1. RbGeSbBr<sub>6</sub> (space group P312): optB88-vdW (remark: doubtful: it relaxed to a cell whose proportions differ from the given one's by over 8%) cell volume per atom 37.4 Å3/atom
2. RbAuC2 (space group P4/mmm), -1.5% uniaxial strain along [001]: PBEsol cell volume per atom 25.3 Å3/atom
3. K2PtAs2 (space group Cmcm): optPBE-vdW (remark: without LO-TO splitting) top zone-centre optical mode 266 1/cm
4. MnSnF6 (space group R-3): PET-OMat-S (machine-learned potential) (remark: not the ground state; without LO-TO splitting) top zone-centre optical mode 569 1/cm
5. Sn<sub>2</sub>ReTiS<sub>8</sub> (space group C2/m): HSE06 cell volume per atom 22.1 Å3/atom
6. ordered Si<sub>0.4375</sub>Ge<sub>0.5625</sub> (space group P3m1), uniaxial [0001] strain of +2.4%: PET-OMat-S (machine-learned potential) (remark: without LO-TO splitting) top zone-centre optical mode 462 1/cm
7. Sc2CaSnO6 (space group R3): WC orientationally averaged effective hole mass (harmonic average) 2.655 mₑ
8. Al<sub>4</sub>Ga<sub>3</sub>Sb<sub>7</sub> (space group I-4m2): mTASK effective mass of electrons 0.13 mₑ
9. Al<sub>7</sub>InN<sub>5</sub>AsP<sub>2</sub> (space group Pm), uniaxial [010] strain of +1%: GW (G₀W₀@HSE06) calculated direct band gap 1.081 eV
10. gallium(III) nitride, +2% (10-10) biaxial strain, out-of-plane dimension fixed: r2SCAN energy difference ΔE with respect to the unstrained lattice 12.48 meV atom⁻¹, average in-plane stress (tensile positive) 8.700 GPa
11. RbMoF6 (space group R-3): HSE06 formation enthalpy -2.78 eV atom⁻¹; vs experiment: formation enthalpy -2099 kJ/mol (298 K, alkaline hypochlorite hydrolysis calorimetry)
12. Pb<sub>3</sub>MgS<sub>4</sub> (space group C2/m): TM effective mass of electrons 0.26 mₑ
13. In<sub>3</sub>Ti (space group I4/mmm): r2SCAN near-Fermi-level density of states (DOS, window half-width ≈ 0.2 eV) 0.479 states/eV per atom, Fermi-surface average of v<sub>F</sub> 4.762 10⁵ m/s, direction-averaged ω<sub>p</sub> 3.951 eV, intraband plasma frequency ω<sub>p</sub> (E ∥ ab) 4.070 eV, bare c-axis plasma frequency ω<sub>p</sub>,c 3.701 eV, ⟨ρλ⟩ (orientational average) 17.39 10⁻¹⁶ Ω m²
14. ordered Zn<sub>1.5</sub>Cd<sub>0.5</sub>BiPN<sub>4</sub> (space group P1), in the unit cell of Zn<sub>3</sub>CdIn<sub>2</sub>P<sub>2</sub>N<sub>8</sub>: vdW-DF-cx calculated E<sub>g</sub> 1.22 eV
15. Ta4GaC2As (space group P-6m2), on the lattice of Ta4SnC2As: SOGGA near-Fermi-level density of states (DOS, window half-width ≈ 0.2 eV) 0.346 states/eV per atom
16. Ni<sub>3</sub>Ti<sub>2</sub>ZrSi<sub>3</sub> (space group P3m1), biaxially strained by -1.5% in the (0001) plane: r2SCAN (remark: doubtful) average high-frequency dielectric constant 19.15, static refractive index n(0) averaged over directions 4.377
17. Mg2HfZr3In6 (space group I4mm), at 4.5 GPa: PBEsol near-Fermi-level density of states (DOS, window half-width ≈ 0.4 eV) 0.528 states/eV per atom
18. Sc<sub>2</sub>GeSb<sub>2</sub>Te<sub>7</sub> (space group P-3m1): HSE06 calculated direct band gap 0.852 eV
19. AlGa<sub>3</sub>NAs<sub>3</sub> (space group Pmm2): GFN1-xTB (tight binding) frequency of the lowest Γ-point optical mode (negative values denote imaginary frequencies) 46.95 1/cm
20. TiAl<sub>2</sub>ZnO<sub>6</sub> (space group R3): DSH calculated E<sub>g</sub> 6.47 eV
21. Li<sub>2</sub>H<sub>4</sub>O<sub>2</sub>BrI (space group Pmm2), uniaxial [001] strain of -1%: PBEsol calculated direct band gap 3.954 eV
22. Pd<sub>3</sub>NiV<sub>8</sub> (space group C2/m): r2SCAN cell volume per atom 13.3 Å3/atom
23. TaNbCo2Si2 (space group P-4m2): DD-r2SCANH calculated E<sub>g</sub> 1.45 eV
24. ordered Ag<sub>2</sub>SnSe<sub>0.5</sub>S<sub>1.5</sub>Te (space group P1): r2SCANh cell volume per atom 27.8 Å3/atom